We ran HSE on ordered MnAl$_{1.5}$Ga$_{1.5}$ (C222, No. 21) (remark: doubtful) and found that its volume is 16.1 Å³/atom.
We ran GGA-PBEsol on Cs$_{4}$RhO$_{4}$ (C2/m, No. 12) and found that its volume is 23.7 Å³/atom.
When Sc$_{2}$SbTe (P6$_{3}$/mmc, No. 194) is calculated with r²SCAN, the volume is 25.5 Å³/atom.
We ran GGA-PBEsol on Sc$_{8}$C$_{4}$Sb$_{2}$AsP (Imm2, No. 44) and found that its volume is 16.6 Å³/atom.
When RbScPo2 (R-3m) is calculated with r²SCAN, the volume is 37.0 Å³/atom.
We ran MACE-MPA-0 (machine-learned potential) on Ir3Zn (P-6m2) and found that its volume is 14.4 Å³/atom.
When AuCu$_{2}$Zn (Pmmm, No. 47) is calculated with PET-OMat-S (machine-learned potential), the volume is 14.0 Å³/atom.
When ordered Hg$_{0.5}$Zn$_{0.5}$S$_{0.5}$Se$_{0.5}$ (P222$_{1}$, No. 17) is calculated with r²SCAN, the volume is 24.2 Å³/atom.
We ran PET-OMat-S (machine-learned potential) on Zr$_{3}$Ir (Pm-3n, No. 223) and found that its volume is 19.9 Å³/atom. Experiment gives Zr3Ir (I-42m) a volume of 20.59 Å³/atom (diffraction).
We ran r²SCAN on MoIrAl (Imma, No. 74) and found that its volume is 14.7 Å³/atom.
When Sc$_{2}$Ti$_{2}$MoAl$_{3}$ (F222, No. 22) is calculated with GGA-PBEsol, the volume is 17.0 Å³/atom.
When IrWO$_{4}$ (I4$_{1}$md, No. 109) is calculated with GGA-PBEsol, the volume is 11.0 Å³/atom.
We ran MACE-MPA-0 (machine-learned potential) on CeTeCl (P4/nmm, No. 129) and found that its volume is 27.9 Å³/atom.
When MgZn2Se2Te (Cm) is calculated with HSE, the volume is 26.1 Å³/atom.
We ran PET-MAD-S 1.6 (machine-learned potential) on KLiCrO$_{4}$ (I-4, No. 82) and found that its volume is 17.2 Å³/atom. Experiment gives KLiCrO4 (Pna21) a volume of 15.01 Å³/atom (diffraction).
When Zr2SeTe2S (Cm) is calculated with rVV10, the volume is 28.5 Å³/atom.
We ran PET-OMat-S (machine-learned potential) on Nb$_{8}$Co (I4/mmm, No. 139) and found that its volume is 17.5 Å³/atom.
We ran GGA-PBEsol on Ga2V2O7 (C2/m) and found that its volume is 11.5 Å³/atom.
We ran HSE on BaPt$_{2}$Cu$_{2}$Au (Cccm, No. 66) and found that its volume is 19.1 Å³/atom.
We ran PET-OMat-S (machine-learned potential) on ZnCu$_{4}$NiSe$_{8}$ (R3m, No. 160) and found that its volume is 19.6 Å³/atom.
When SrCrNiP$_{2}$ (F222, No. 22) is calculated with MACE-MPA-0 (machine-learned potential), the volume is 17.8 Å³/atom.
We ran r²SCAN on Cd2Zn3S2Se3 (R3m) and found that its volume is 23.7 Å³/atom.
When Sc$_{5}$ZrAu$_{4}$ (P4/mmm, No. 123) is calculated with GGA-PBEsol, the volume is 19.6 Å³/atom.
When ZrPdAg (P6$_{3}$/mmc, No. 194) is calculated with EAM (force field), the volume is 18.7 Å³/atom.